Computed values

At the DFT-r2SCAN level, monoclinic CuAgHgSnSe2Te2 (C2) (+0.8% biaxial strain in the (010) plane) (remark: without LO-TO splitting) shows a highest Γ-point phonon frequency of 202 cm⁻¹. According to DFT-HSE06, cubic TaMnFeSn (F-43m) has a calculated E_g^dir of 2.016 eV, an orientationally averaged effective hole mass (harmonic average) of 0.489 m₀, a Hill-averaged shear modulus G_H of 151.9 GPa, a Young's modulus (Voigt–Reuss–Hill average) of 375.1 GPa, an elastic modulus C11 of 430.1 GPa and an elastic modulus C12 of 137.7 GPa. In experiments on Hf3N4 (I-43d), the band gap is 1.8 eV (cubic (c-Hf3N4)). According to LC-ωPBE, cubic Hf3N4 (I-43d) has a calculated electronic band gap of 6.77 eV. At the optB88-vdW level, L12 Pt3In (Pm-3m) (+2.25% uniaxial strain along [111]) shows a DOS within ~0.2 eV of E_F of 0.817 states/eV per atom, a Fermi-surface average of v_F of 3.709 10⁵ m/s, a strain-induced change in total energy of 5.293 meV atom⁻¹ and a tension-positive uniaxial stress of 4.410 GPa. According to DFT (LDA), cubic manganese aluminum (Pm-3m) (remark: without LO-TO splitting) has a highest Γ-point phonon frequency of 353 cm⁻¹. At the DFT-r2SCAN level, rhombohedral ordered Mg0.875Hg0.125O (R-3m) shows a mean atomic volume of 9.9 A^3/atom. According to PET-OMAD-S (machine-learned potential), orthorhombic CaMg2S3 (Immm) has a K_0 of 68 GPa. At the rSCAN level, cubic TiRuCoGa (F-43m) (at 4 GPa) shows a DOS within ~0.2 eV of E_F of 0.112 states/eV per atom. According to HISS+SOC, rhombohedral Al2ZnGeO6 (R3) has a calculated E_g^dir of 7.033 eV. According to DFT (LDA), cubic ordered CdTe0.25Se0.75 (P-43m) has an orientationally averaged effective hole mass (harmonic average) of 0.121 m₀ and a mixing enthalpy with respect to F-43m CdTe and F-43m CdSe of 11.53 meV atom⁻¹. At the WC level, orthorhombic Sr2OIBr (Ima2) shows an E_f of -2.59 eV per atom. At the DFT-HSE06 level, tetragonal Zr6WPt (I4/mmm) (-2.4% uniaxial strain along [110]) shows a lowest zone-center optical phonon frequency (negative if imaginary) of 104.0 cm⁻¹. In experiments on unstrained LiO (P63/mmc), the volume is 8.47 Å³/atom (diffraction). At the AM05 level, LiO (P42/mnm) (+0.8% uniaxial strain along [100]) shows a mean atomic volume of 10.0 A^3/atom. At the SG4 level, Ti2CdC (P63/mmc) shows a mean atomic volume of 14.6 A^3/atom. At the r2SCAN-L level, tetragonal TiTa (P4/mmm) shows an E_f of 0.13 eV per atom. At the PBE0 level, tetragonal Ag2BiGaSe4 (I-4) shows a calculated electronic band gap of 2.39 eV.